{"formula": "SnGe5Si2", "sg": "Cmm2", "xc": "HISS+SOC", "calculated energy gap [eV]": 0.71}
{"formula": "ScYO2", "sg": "R-3m", "xc": "GAM", "calculated energy gap [eV]": 0.00}
{"formula": "Ba2GeS4", "sg": "Ama2", "xc": "HSE06 hybrid DFT", "calculated energy gap [eV]": 3.73}
{"formula": "TiZr4TaN6", "sg": "P4mm", "xc": "AM05", "calculated energy gap [eV]": 0.00}
{"formula": "CaMoO4", "sg": "P4/nbm", "xc": "HSE06 hybrid DFT", "calculated energy gap [eV]": 4.36, "experiment": "CaMoO4 (I41/a): band gap 4.76 eV (single crystal, optical absorption edge)"}
{"formula": "ZnSr2O2Br2", "sg": "C2/m", "xc": "r2SCAN meta-GGA", "calculated energy gap [eV]": 4.26}
{"formula": "beta-ZrBaF6", "case": "+1.5% biaxial strain in the (001) plane", "xc": "GW (G0W0 from HSE06)", "calculated energy gap [eV]": 11.06}
{"formula": "PtCaGeSi2", "sg": "I4mm", "xc": "WC", "calculated energy gap [eV]": 0.00}
{"formula": "Ga2Cd6N", "sg": "Fm-3m", "xc": "DFT-LDA", "calculated energy gap [eV]": 0.00}
{"formula": "Ti6Al2C", "sg": "P-62m", "case": "on the lattice of Ti6Ga2C", "xc": "DFT (PBEsol)", "calculated energy gap [eV]": 0.00}
{"formula": "NbRb2F4", "sg": "I4/mmm", "xc": "WC", "calculated energy gap [eV]": 0.00}
{"formula": "MgS2", "sg": "R-3m", "xc": "HSE06 hybrid DFT", "calculated energy gap [eV]": 2.10}